First-principles data

1. monoclinic Sr2CrPaS6 in P21/c: r²SCAN θCW -38 K
2. triclinic VCl4 in P-1: r²SCAN+U+rVV10 effective electron mass at 15° to the a direction 6.6 m0, electron effective mass at 22° from the normal to the ac plane 8.4 m0, electron effective mass at 20° from [1−1−1] 24 m0
3. triclinic LiTi2I6 in P-1: r²SCAN+U+rVV10 electron band mass 29.00 m0
4. FeCo2 in I4/mmm: r²SCAN resistivity × MFP, worst axis 9.06 ×10⁻¹⁶ Ω m², spin polarization of the current 64 %
5. Mg2Pd9Te in P4/mmm: r²SCAN average Bader volume of Mg 5.4 Å3, average Bader volume of Pd 17.6 Å3, average Bader volume of Te 18.4 Å3
6. Ba2RuRhSi2 in P-4m2: r²SCAN+rVV10 plasma frequency 2.47 eV, Fermi velocity vF (rms) 3.79 ×10⁵ m/s, ρ0 × λ 31.9 ×10⁻¹⁶ Ω m², lowest Drude plasma frequency 2.31 eV, maximum plasma frequency 2.54 eV, ρ0λ along the best axis 30.4 ×10⁻¹⁶ Ω m²
7. orthorhombic Mn2HfTaO8 in Cmmm: r²SCAN+U compression modulus 203 GPa
8. monoclinic KPu2O7 in Pm: r²SCAN+U K 3p PDOS per atom integrated over occupied states 6.0, VBM-referenced center of mass of the occupied K 3p partial DOS -11.94 eV, Pu 6d PDOS per atom integrated over occupied states 1.5, VBM-referenced center of mass of the occupied Pu 6d partial DOS -3.62 eV, Pu 5f PDOS per atom integrated over occupied states 4.7, VBM-referenced center of mass of the occupied Pu 5f partial DOS -2.20 eV
9. rhombohedral Cu2Au4GaSb in R-3m: r²SCAN interband ε2 at 3 eV 11, interband ε2 at 5 eV 5.7
10. Li3Ce2HfS6 in C2/m: r²SCAN total magnetic moment per atom 0.00 Bohr magnetons per atom
11. monoclinic CuAu6Sn in C2/m: r²SCAN principal component of the electric field gradient at the copper site 3.83 ×10²¹ V/m², Cu-site field-gradient asymmetry parameter 0.32, unsigned quadrupole coupling constant (QCC) of Cu 20.4 MHz, highest ν_NQR(Cu) 10.4 MHz, principal component of the electric field gradient at the tin site -11.7 ×10²¹ V/m², Sn-site field-gradient asymmetry parameter 0.24
12. Y6Mg2C in C2/m: r²SCAN total magnetic moment per atom 0.00 Bohr magnetons per atom
13. C14H12O2Se in C2/c: r²SCAN+rVV10 compression modulus 14 GPa
14. CuCd3Cl8 in C2/m: r²SCAN+rVV10 total magnetic moment per atom 0.00 Bohr magnetons per atom
15. TaW6Mo5 in Immm: r²SCAN second-order elastic constant C44 126 GPa, second-order elastic constant C55 168 GPa, second-order elastic constant C66 125 GPa
16. triclinic ZnMn2GaO6 in P1: r²SCAN+U principal component of the electric field gradient at the zinc site 4.91 ×10²¹ V/m², Zn-site field-gradient asymmetry parameter 0.43, unsigned quadrupole coupling constant (QCC) of Zn 14.5 MHz, highest ν_NQR(Zn) 4.20 MHz, principal component of the electric field gradient at the gallium site 4.29 ×10²¹ V/m², Ga-site field-gradient asymmetry parameter 0.17
17. Mg2ScPN4 in Pmn21: r²SCAN closest P–N contact distance 1.65 Å, closest Mg–N contact distance 2.03 Å, closest Sc–N contact distance 2.04 Å
18. hexagonal Sr2CuAuSb2 in P-6m2: HSE06 theoretical E_gap 0.20 eV
19. La2Co2Ni in C2/m: r²SCAN electronic DOS at the Fermi energy 0.64 per eV per atom
20. monoclinic NiRh2Pt6 in C2/m: r²SCAN magnitude of ms(Ni) with SOC 1.06 μB, magnitude of ms(Rh) with SOC 0.81 μB, magnitude of ms(Pt) with SOC 0.31 μB, net spin magnetic moment including spin–orbit interaction 4.37 μB per formula unit
21. tetragonal Li2UNpN4 in I-4m2: r²SCAN Np 5f PDOS per atom integrated over occupied states 3.7, VBM-referenced center of mass of the occupied Np 5f partial DOS -1.21 eV, N 2p PDOS per atom integrated over occupied states 3.8, VBM-referenced center of mass of the occupied N 2p partial DOS -3.04 eV
22. tetragonal FeAu2 in I4/mmm: r²SCAN volume 16.0 Å^3/atom
23. monoclinic Na2ZnSi3O8 in P21: r²SCAN compression modulus 51 GPa
24. tetragonal LaRhPtP2 in P4/nmm: r²SCAN bandgap calculated with spin–orbit coupling (SOC) 0.00 eV
25. Zr2CoPdCu in P21/m: r²SCAN principal component of the electric field gradient at the cobalt site 4.63 ×10²¹ V/m², Co-site field-gradient asymmetry parameter 0.16, unsigned quadrupole coupling constant (QCC) of Co 47.1 MHz, highest ν_NQR(Co) 10.1 MHz, principal component of the electric field gradient at the palladium site -8.77 ×10²¹ V/m², Pd-site field-gradient asymmetry parameter 0.33
26. La4IrPt in C2/m: r²SCAN second-order elastic constant C46 -3.1 GPa
27. hexagonal CmBr2 in P63/mmc: r²SCAN+rVV10 electron DOS mass mde 2.6 m0, Nc at 300 K 1e+20 cm^-3, energy separation to the next conduction band of the same spin 0.43 eV, hole effective mass 0.67 m0, hole density-of-states effective mass 1.9 m0, effective DOS Nv (T = 300 K) 6.4e+19 cm^-3
28. tetragonal Cu2MgAlTe4 in I-42m: r²SCAN+rVV10 DOS at the Fermi level (SOC included) 0.54 per eV per atom
29. rhombohedral Sb2S3 in R-3m: r²SCAN+rVV10 ∂Eg/∂p -137 meV/GPa, theoretical V(dE_g/dV) 4.40 eV, theoretical change in the smallest direct energy gap per unit volumetric strain 4.40 eV, K 32.1 GPa [measured: Sb2S3 (Pnma): pressure slope of the gap = -70 meV/GPa, bulk modulus = 27.2 GPa (300 K, synchrotron powder XRD)]
30. monoclinic Na2NdAcTe4 in P2/m: r²SCAN+rVV10 shifted to the HSE06 gap (remark: 4f levels left out) theoretical E_onset − Eg 0.71 eV, absorption threshold for vertical transitions at α = 10 μm⁻¹ 2.79 eV, direct absorption coefficient at 589 nm 0.071 per μm, ideal solar cell efficiency for a 0.5 μm thick absorber with direct absorption only 8.7 %
31. shandite-type Ni3Tl2S2: r²SCAN site-resolved magnetic moment (Ni) 0.13 μB
32. monoclinic K2Li2P2O7 in C2/c: r²SCAN average Bader volume of K 19.0 Å3, average Bader volume of Li 3.1 Å3, average Bader volume of P 2.9 Å3, average Bader volume of O 17.2 Å3